Calculated properties

r²SCAN run on MgMnAlS4 [No. 74] finished: max. phonon frequency = 413 cm-1
r2SCAN+rVV10 run on Ga2Te2S [No. 9] finished: max. phonon frequency = 395 cm-1, highest LO phonon frequency at Γ = 395 cm-1, first moment of the normalized phonon density of states = 157 cm-1, Debye temperature from the mean phonon frequency = 300 K, width of the largest phonon bandgap = 132 cm-1, vibrational energy at 0 K = 29.1 meV/atom
r²SCAN run on Ca3InP3 [No. 62] finished: max. phonon frequency = 338 cm-1, highest LO phonon frequency at Γ = 338 cm-1, first moment of the normalized phonon density of states = 188 cm-1, Debye temperature from the mean phonon frequency = 362 K, width of the largest phonon bandgap = 0 cm-1, vibrational energy at 0 K = 35.1 meV/atom
r²SCAN run on lanthanum lutetium oxide [No. 148] finished: max. phonon frequency = 577 cm-1, highest LO phonon frequency at Γ = 575 cm-1, first moment of the normalized phonon density of states = 274 cm-1, Debye temperature from the mean phonon frequency = 525 K, width of the largest phonon bandgap = 19 cm-1, vibrational energy at 0 K = 50.9 meV/atom
r2SCAN+rVV10 run on bromine nitrate [No. 19] finished: max. phonon frequency = 1620 cm-1, highest LO phonon frequency at Γ = 1608 cm-1, first moment of the normalized phonon density of states = 493 cm-1, Debye temperature from the mean phonon frequency = 946 K, width of the largest phonon bandgap = 284 cm-1, vibrational energy at 0 K = 91.7 meV/atom
r²SCAN run on Sr2Fe3O3Se2 [No. 55] finished: max. phonon frequency = 577 cm-1, highest LO phonon frequency at Γ = 577 cm-1, first moment of the normalized phonon density of states = 209 cm-1, Debye temperature from the mean phonon frequency = 401 K, width of the largest phonon bandgap = 25 cm-1, vibrational energy at 0 K = 38.8 meV/atom
r²SCAN run on Sr2PdScO6 [No. 14] (remark: may be too low, without LO-TO splitting) finished: max. phonon frequency = 739 cm-1
r2SCAN+rVV10 run on indium(I) iodide [No. 63] finished: max. phonon frequency = 110 cm-1, highest LO phonon frequency at Γ = 110 cm-1, first moment of the normalized phonon density of states = 56 cm-1, Debye temperature from the mean phonon frequency = 108 K, width of the largest phonon bandgap = 0 cm-1, vibrational energy at 0 K = 10.4 meV/atom
r2SCAN+U run on CuNiV4O12 [No. 5] finished: max. phonon frequency = 1028 cm-1, highest LO phonon frequency at Γ = 1026 cm-1, first moment of the normalized phonon density of states = 398 cm-1, Debye temperature from the mean phonon frequency = 763 K, width of the largest phonon bandgap = 66 cm-1, vibrational energy at 0 K = 74.0 meV/atom
r2SCAN+rVV10 run on LiBaP [No. 194] finished: max. phonon frequency = 398 cm-1, highest LO phonon frequency at Γ = 398 cm-1, first moment of the normalized phonon density of states = 197 cm-1, Debye temperature from the mean phonon frequency = 378 K, width of the largest phonon bandgap = 40 cm-1, vibrational energy at 0 K = 36.6 meV/atom
r²SCAN run on BaZnF5 [No. 71] (remark: has imaginary modes; may be too low, without LO-TO splitting) finished: max. phonon frequency = 573 cm-1
r²SCAN run on Gd2SiO5 [P21/c] finished: max. phonon frequency = 1061 cm-1, highest LO phonon frequency at Γ = 1047 cm-1, first moment of the normalized phonon density of states = 392 cm-1, Debye temperature from the mean phonon frequency = 751 K, width of the largest phonon bandgap = 274 cm-1, vibrational energy at 0 K = 72.9 meV/atom
r2SCAN+rVV10 run on Li2C2N8·2H2O [P-1] finished: max. phonon frequency = 3323 cm-1, highest LO phonon frequency at Γ = 3323 cm-1, first moment of the normalized phonon density of states = 895 cm-1, Debye temperature from the mean phonon frequency = 1716 K, width of the largest phonon bandgap = 1451 cm-1, vibrational energy at 0 K = 166.4 meV/atom
r²SCAN run on CuMnTeS [No. 160] finished: max. phonon frequency = 315 cm-1, first moment of the normalized phonon density of states = 161 cm-1, Debye temperature from the mean phonon frequency = 309 K, width of the largest phonon bandgap = 75 cm-1, vibrational energy at 0 K = 29.9 meV/atom, constant-volume specific heat capacity at 298 K = 0.337 J/(g K)
r²SCAN run on Nd3Si2O8Cl [No. 62] finished: max. phonon frequency = 1041 cm-1, highest LO phonon frequency at Γ = 1031 cm-1, first moment of the normalized phonon density of states = 395 cm-1, Debye temperature from the mean phonon frequency = 757 K, width of the largest phonon bandgap = 192 cm-1, vibrational energy at 0 K = 73.4 meV/atom
r²SCAN run on Li4SrCaSi2O8 [Pbcm] finished: max. phonon frequency = 1002 cm-1, highest LO phonon frequency at Γ = 1002 cm-1, first moment of the normalized phonon density of states = 443 cm-1, Debye temperature from the mean phonon frequency = 850 K, width of the largest phonon bandgap = 188 cm-1, vibrational energy at 0 K = 82.4 meV/atom
r²SCAN run on BaPd2P2 [P4/mmm] finished: max. phonon frequency = 351 cm-1, first moment of the normalized phonon density of states = 158 cm-1, Debye temperature from the mean phonon frequency = 302 K, width of the largest phonon bandgap = 14 cm-1, vibrational energy at 0 K = 29.3 meV/atom, constant-volume specific heat capacity at 298 K = 0.284 J/(g K)
r2SCAN+U run on ScZrMoO6 [No. 102] finished: max. phonon frequency = 805 cm-1, first moment of the normalized phonon density of states = 362 cm-1, Debye temperature from the mean phonon frequency = 694 K, width of the largest phonon bandgap = 69 cm-1, vibrational energy at 0 K = 67.2 meV/atom, constant-volume specific heat capacity at 298 K = 0.523 J/(g K)
r2SCAN+U run on La4MgMn3O12 [No. 2] (remark: has imaginary modes; may be too low, without LO-TO splitting) finished: max. phonon frequency = 687 cm-1
r2SCAN+U run on TlMnF4 [C2/c] finished: max. phonon frequency = 672 cm-1, highest LO phonon frequency at Γ = 659 cm-1, first moment of the normalized phonon density of states = 237 cm-1, Debye temperature from the mean phonon frequency = 454 K, width of the largest phonon bandgap = 63 cm-1, vibrational energy at 0 K = 44.0 meV/atom
r²SCAN run on AgBS2 [No. 161] finished: max. phonon frequency = 970 cm-1, highest LO phonon frequency at Γ = 970 cm-1, first moment of the normalized phonon density of states = 316 cm-1, Debye temperature from the mean phonon frequency = 606 K, width of the largest phonon bandgap = 356 cm-1, vibrational energy at 0 K = 58.8 meV/atom
r²SCAN run on Sm2MgGe2 [No. 127] finished: max. phonon frequency = 239 cm-1, first moment of the normalized phonon density of states = 144 cm-1, Debye temperature from the mean phonon frequency = 276 K, width of the largest phonon bandgap = 21 cm-1, vibrational energy at 0 K = 26.7 meV/atom, constant-volume specific heat capacity at 298 K = 0.254 J/(g K)
r2SCAN+U run on Ni2Co(PO4)2 [No. 4] finished: max. phonon frequency = 1150 cm-1, highest LO phonon frequency at Γ = 1150 cm-1, first moment of the normalized phonon density of states = 468 cm-1, Debye temperature from the mean phonon frequency = 898 K, width of the largest phonon bandgap = 216 cm-1, vibrational energy at 0 K = 87.1 meV/atom
r²SCAN run on L21 Co2TiAl finished: max. phonon frequency = 410 cm-1, first moment of the normalized phonon density of states = 253 cm-1, Debye temperature from the mean phonon frequency = 486 K, width of the largest phonon bandgap = 24 cm-1, vibrational energy at 0 K = 47.1 meV/atom, constant-volume specific heat capacity at 298 K = 0.455 J/(g K)
r2SCAN+U run on Mn3Cr3O8 [No. 12] finished: max. phonon frequency = 680 cm-1, highest LO phonon frequency at Γ = 680 cm-1, first moment of the normalized phonon density of states = 382 cm-1, Debye temperature from the mean phonon frequency = 732 K, width of the largest phonon bandgap = 0 cm-1, vibrational energy at 0 K = 71.0 meV/atom
r2SCAN+U run on AuV2O6 [P-1] finished: max. phonon frequency = 915 cm-1, highest LO phonon frequency at Γ = 915 cm-1, first moment of the normalized phonon density of states = 382 cm-1, Debye temperature from the mean phonon frequency = 734 K, width of the largest phonon bandgap = 16 cm-1, vibrational energy at 0 K = 71.1 meV/atom
r²SCAN run on ScAs3O9 [No. 9] finished: max. phonon frequency = 1026 cm-1, highest LO phonon frequency at Γ = 1026 cm-1, first moment of the normalized phonon density of states = 416 cm-1, Debye temperature from the mean phonon frequency = 798 K, width of the largest phonon bandgap = 229 cm-1, vibrational energy at 0 K = 77.4 meV/atom
r²SCAN run on Rb3ZnH5 [I4/mcm] finished: max. phonon frequency = 1549 cm-1, first moment of the normalized phonon density of states = 486 cm-1, Debye temperature from the mean phonon frequency = 932 K, width of the largest phonon bandgap = 687 cm-1, vibrational energy at 0 K = 90.3 meV/atom, constant-volume specific heat capacity at 298 K = 0.460 J/(g K)
r²SCAN run on cubic Laves phase TiCr2 finished: max. phonon frequency = 410 cm-1, first moment of the normalized phonon density of states = 248 cm-1, Debye temperature from the mean phonon frequency = 476 K, width of the largest phonon bandgap = 0 cm-1, vibrational energy at 0 K = 46.1 meV/atom, constant-volume specific heat capacity at 298 K = 0.436 J/(g K)
r²SCAN run on MnRhAs [No. 189] finished: max. phonon frequency = 290 cm-1, first moment of the normalized phonon density of states = 158 cm-1, Debye temperature from the mean phonon frequency = 302 K, width of the largest phonon bandgap = 7 cm-1, vibrational energy at 0 K = 29.3 meV/atom, constant-volume specific heat capacity at 298 K = 0.304 J/(g K)
r²SCAN run on SrMoO4 [P21/c] finished: max. phonon frequency = 939 cm-1, highest LO phonon frequency at Γ = 938 cm-1, first moment of the normalized phonon density of states = 351 cm-1, Debye temperature from the mean phonon frequency = 674 K, width of the largest phonon bandgap = 404 cm-1, vibrational energy at 0 K = 65.3 meV/atom [measured: SrMoO4 (I41/a): Debye temperature 373 K (calorimetric, relaxation calorimetry)]
r²SCAN run on ordered Ba0.8Sr0.2O [No. 87] finished: max. phonon frequency = 421 cm-1, highest LO phonon frequency at Γ = 421 cm-1, first moment of the normalized phonon density of states = 170 cm-1, Debye temperature from the mean phonon frequency = 326 K, width of the largest phonon bandgap = 0 cm-1, vibrational energy at 0 K = 31.6 meV/atom